Ba3Ag3Cd2GaGe6 (space group No. 22) | DFT (PBEsol) | E_f: -0.41 eV/atom
H4SnNBr3 (space group No. 146) | r2SCAN meta-GGA | E_f: -0.72 eV/atom
MnFeCoNi5 (space group No. 123) | DFT (PBEsol) | E_f: -0.07 eV/atom
MoSi2 (space group No. 62) | optB88-vdW (remark: doubtful: it includes the strain energy of another functional's geometry) | E_f: -0.36 eV/atom; vs measured: MoSi2 (I4/mmm): formation enthalpy -0.454 eV/atom (298 K, thermochemical tables)
Pt4AgPdGe2 (space group No. 8) | PET-OMAD-S (machine-learned potential) | E_f: -0.29 eV/atom
Ta3WFe2 (space group P4/mmm) | MACE-MPA-0 (machine-learned potential) | E_f: -0.12 eV/atom
HfVMo2N4 (space group P3m1) | DFT (PBEsol) | E_f: -0.97 eV/atom
YScOS2 (space group P4/nmm) | MACE-MPA-0 (machine-learned potential) | E_f: -2.50 eV/atom
Fe2Pt5Ni2Si (space group No. 123) | OFR2 (remark: doubtful) | E_f: -0.17 eV/atom
VRu3 (space group No. 221) | r2SCAN+SOC | E_f: -0.09 eV/atom
Hg3BeS2Se2 (space group No. 35) | PET-MAD-S 1.6 (machine-learned potential) | E_f: -0.43 eV/atom
YAsSb (space group No. 129) | DFT (PBEsol) | E_f: -0.82 eV/atom